Simulation summary

SeOH2 in No. 29, under an applied pressure of 6 GPa by HSE06+D3 (remark: doubtful) -> hole effective mass (harmonic mean over directions) 1.208 m0
Au2SnSb in Pmc21 by r²SCAN -> mean density of states in a window of roughly ±0.4 eV centred on E_F 0.405 states/eV per atom
Mg2BeZn2Te5 in No. 119, under uniaxial strain of -0.8% in the [110] direction by r²SCAN -> strain energy 0.224 meV atom⁻¹, σ_uniaxial (tensile > 0) -0.264 GPa
C6H14F2N2O10Sn2 in P-1, at 1 GPa by r2SCAN+rVV10 -> average volume per atom 9.0 Å^3/atom; vs experiment: C6H14F2N2O10Sn2 (P-1) at ambient pressure: volume = 9.83 Å³/atom (diffraction)
RuTiTaO6 in No. 102 by PBEsol -> average volume per atom 10.9 Å^3/atom
Ca2LaInSi in No. 107, -1.5% isotropic strain within the (001) plane by LDA -> mean density of states in a window of roughly ±0.2 eV centred on E_F 1.040 states/eV per atom
Y5NiSe4 in I4/m, +1.6% biaxial strain in the (001) plane by r2SCAN+rVV10 -> average volume per atom 24.2 Å^3/atom
Ta6W5Co in No. 71 by PBEsol -> average volume per atom 16.1 Å^3/atom
WS3 in No. 60 by DD-r2SCANH -> computed minimum direct energy gap 1.331 eV
LiAg2MoO3F3 in R3 by PET-OMat-S (machine-learned potential) -> average volume per atom 13.8 Å^3/atom
RbGaHf2O6 in No. 123, +4.5% (110) biaxial strain, out-of-plane dimension fixed by r²SCAN -> average in-plane stress (tensile positive) 13.57 GPa
La2Co2Si in No. 166 by PBEsol -> average volume per atom 22.6 Å^3/atom
Ba2Ag2ZrSe4S in No. 8 by HSE06 -> computed band gap E_g 0.93 eV
LaGeNO2 in Pmma by MACE-MPA-0 (machine-learned potential) (remark: without LO-TO splitting) -> highest phonon wavenumber at q = 0 (without LO–TO splitting) 864 1/cm
TiTa2Mo in No. 123 by HSE06 -> computed band gap E_g 0.00 eV
SrO in No. 194, -2% isotropic strain within the (11-20) plane by HSE06+BSE -> reflectivity at 589 nm 12.59 %, real refractive index (589 nm) 2.100; vs experiment: unstrained SrO (Fm-3m): refractive index = 1.87 (at 589.3 nm, 293 K)
W5As4 in I4/m, on the lattice of W5P4 by r²SCAN -> computed band gap E_g 0.00 eV
TlH2N in No. 11 by r2SCAN+rVV10 -> effective mass of electrons 0.33 m0
ScCuGe in No. 194 by PET-OMat-S (machine-learned potential) -> Voigt–Reuss–Hill shear modulus 64.02 GPa, Hill Young's modulus E_H 157.3 GPa, elastic modulus C11 224.3 GPa, elastic modulus C12 72.14 GPa, elastic modulus C13 55.83 GPa, elastic modulus C33 110.1 GPa
CMn2 in P-3m1 by r²SCAN -> elastic modulus C12 -8.65 GPa, elastic modulus C13 44.74 GPa, elastic modulus C33 328.6 GPa, elastic modulus C44 50.32 GPa, highest spin moment of any atom 2.645 μ_B, ν_VRH 0.202
K2CdGe in Cmcm, on the lattice of K2CdSn by PBEsol -> bulk modulus B 9 GPa
Co5Al4 in No. 139 by r²SCAN -> mean density of states in a window of roughly ±0.2 eV centred on E_F 0.411 states/eV per atom, spin polarisation near the Fermi level -24.14 %, highest spin moment of any atom 1.522 μ_B
Cu2CdSnS4 in C2 by WC (remark: doubtful: it includes the strain energy of another functional's geometry) -> total energy with respect to the I-42m-ordered phase 1.350 meV atom⁻¹
HfSc2PdCu2Zn3 in Amm2, +1.5% biaxial strain in the (001) plane by r²SCAN -> mean density of states in a window of roughly ±0.2 eV centred on E_F 0.718 states/eV per atom, strain energy 2.940 meV atom⁻¹, average in-plane stress (tensile positive) 1.820 GPa
AuCl3 in No. 14, under an applied pressure of 8 GPa by rev-vdW-DF2 -> effective mass of electrons 1.39 m0
Co4PtSi5 in No. 83 by PBEsol -> enthalpy of formation -0.45 eV per atom
La4NbZrO10 in No. 38 by vdW-DF-cx -> mean density of states in a window of roughly ±0.4 eV centred on E_F 0.388 states/eV per atom
HfNiGe in No. 11 by PET-OMat-S (machine-learned potential) -> bulk modulus B 156 GPa
ordered Pb2MgSe2.5Te0.5 in No. 164 by r²SCAN -> hole effective mass (harmonic mean over directions) 0.174 m0
scheelite-type CaMoO4 in No. 88, +2% (001) biaxial strain, out-of-plane dimension fixed by PBEsol -> min. optical phonon freq. at Γ (imag. as negative) 109.7 1/cm, one-third of the trace of the high-frequency dielectric tensor 3.961, static refractive index n(0) averaged over directions 1.990, double refraction (n_e − n_o) 0.008; vs experiment: unstrained CaMoO4 (powellite, I41/a): size of the birefringence = 0.011 (at 589 nm); unstrained CaMoO4 (powellite, tetragonal, I41/a): refractive index = 1.974 (at 589 nm)
Y3GaO6 in No. 36 by HSE06 -> computed minimum direct energy gap 5.535 eV, median optical excitation energy 10.87 eV; vs experiment: band gap = 5.49 eV (powder, UV-visible absorption)
Y2Sb in No. 129 by HSE06 -> bulk modulus B 65 GPa